Calculated properties

Calculations on orthorhombic magnesium aluminium oxide (space group Cmcm, orthorhombic) with r2SCAN yield an incompressibility of 218 GPa. Experimentally, it has a bulk modulus of 219 GPa (powder, synchrotron X-ray diffraction in a diamond anvil cell).
Calculations on monoclinic KSr2RuNb2O9 (space group P2/m, monoclinic) with PBEsol yield an incompressibility of 188 GPa.
Calculations on La2Be2ZrO7 (space group P-421m) with r2SCAN yield an incompressibility of 135 GPa.
With r²SCAN+rVV10, we obtain for orthorhombic silver(I) iodate (space group Pbca, orthorhombic) an incompressibility of 44 GPa.
With r2SCAN, we obtain for tetragonal Cr3Co7Ga6 (space group P4/mmm, tetragonal) an incompressibility of 171 GPa.
With r²SCAN+U, we obtain for Cs4Li2Cu5GaF24 (space group P2/m) an incompressibility of 53 GPa.
With r2SCAN, we obtain for TiTcO4 (space group C2/m) an incompressibility of 224 GPa.
With r2SCAN, we obtain for TaMn7Ni8As8 (space group Pmm2) an incompressibility of 133 GPa.
With r2SCAN, we obtain for tetragonal LiPN2 (space group P4_12_12, tetragonal) an incompressibility of 142 GPa.
Calculations on MgZn3S4 (space group R-3) with r2SCAN yield an incompressibility of 70 GPa.
Calculations on orthorhombic HfPdGe (space group Pnma, orthorhombic) with r2SCAN yield an incompressibility of 169 GPa.
With r2SCAN, we obtain for cubic Mg3Fe12Ni8B6 (space group Fm-3m, cubic) an incompressibility of 174 GPa.
With r²SCAN+U, we obtain for alpha-titanium(II) oxide an incompressibility of 179 GPa.
Calculations on trigonal Ta2Os3In (space group P-3m1, trigonal) with r2SCAN yield an incompressibility of 268 GPa.
Calculations on trigonal LiCaCuS2 (space group P3m1, trigonal) with r2SCAN yield an incompressibility of 67 GPa.
With r2SCAN, we obtain for cubic magnesium thioaluminate (space group Fd-3m, cubic) an incompressibility of 87 GPa.
Calculations on Nb3C2N (space group P63/mmc) with r2SCAN yield an incompressibility of 311 GPa.
With r²SCAN+rVV10, we obtain for NiIn2Te4 (space group P-3m1) an incompressibility of 29 GPa.
With r²SCAN+rVV10, we obtain for monoclinic Tl2Hg2Cd4Te7 (space group Cm, monoclinic) an incompressibility of 37 GPa.
Calculations on triclinic Ca2Bi2(PO4)3Cl (space group P1, triclinic) with r2SCAN yield an incompressibility of 64 GPa.
With r²SCAN+rVV10, we obtain for rhombohedral Cs3RbCdCr3Br12 (space group R-3, rhombohedral) an incompressibility of 31 GPa.
With r2SCAN, we obtain for hexagonal KMnP (space group P6_3/mmc, hexagonal) an incompressibility of 36 GPa.
With r2SCAN, we obtain for orthorhombic B5O3N3 (space group Ama2, orthorhombic) an incompressibility of 85 GPa.
Calculations on ScAlCO (space group R-3m) with r2SCAN yield an incompressibility of 185 GPa.